* Sc4O (scandium oxide) (Pm-3m): PBEsol (remark: doubtful) resistivity at 300 K 75.7 μΩ cm
* intermetallic Y2ScIn2 (Immm): PBEsol bulk modulus 62 GPa
* SnSi7 (Pmm2): PBEsol shear modulus (Hill average) 53.94 GPa, Young's modulus (Hill average) 133.4 GPa, Poisson's ratio (Hill average) 0.236, Vickers hardness (empirical estimate) 8.144 GPa, longitudinal speed of sound in a polycrystal 7.175 km/s
* intermetallic TaRuNiCu (I-4m2): HSE06 density of states within about 0.2 eV of the Fermi level 0.388 states/eV per atom, mean Fermi velocity 5.871 10⁵ m/s
* gamma-WO3, uniaxial ε_[010] = +3%, ε⊥ = 0: PBEsol energy relative to the unstrained cell 3.677 meV/atom, uniaxial stress, positive in tension 3.327 GPa
* La2PdZnAs2O2 (P-4m2), -0.8% uniaxial strain along [100]: HSEsol+SOC calculated band gap 0.00 eV
* intermetallic Cu8Al (I4/mmm): EAM (force field) bulk modulus 98 GPa
* intermetallic NiPt (R-3m), biaxially strained by +2.25% in the (10-10) plane, cell otherwise fixed: rev-vdW-DF2 net magnetic moment 0.49 μB per atom [experiment: unstrained Ni0.5Pt0.5 (alloy, Fm-3m): saturation moment per atom 0.22 μB (average moment per atom)]
* intermetallic CaSc2Ru (P4/mmm): PBEsol volume 23.2 Å³ per atom
* In2Sb (P63/mmc): PBEsol (remark: doubtful) density of states within about 0.2 eV of the Fermi level 0.344 states/eV per atom
* Y6CoO12 (yttrium cobalt oxide) (R-3), in the unit cell of Sc6CoO12: PBEsol (remark: without LO-TO splitting) highest zone-center phonon frequency 759 cm⁻¹
* K4Ga3BC4 (Imm2): LDA (remark: doubtful: it includes the strain energy of another functional's geometry) formation energy 0.49 eV per atom
* BaMgOPo (P6_3mc), (0001) biaxial strain, ε = +3%: r2SCAN energy relative to the unstrained cell 13.14 meV/atom, mean in-plane stress, positive in tension 2.368 GPa
* intermetallic ScLaInSn (F-43m): PET-OMat-S (machine-learned potential) formation energy -0.50 eV per atom
* Mo6B3C (Amm2): HSE06 (remark: without LO-TO splitting) highest zone-center phonon frequency 604 cm⁻¹
* CsBeAs (cesium beryllium arsenide) (C2/m): r2SCAN (remark: without LO-TO splitting) highest zone-center phonon frequency 622 cm⁻¹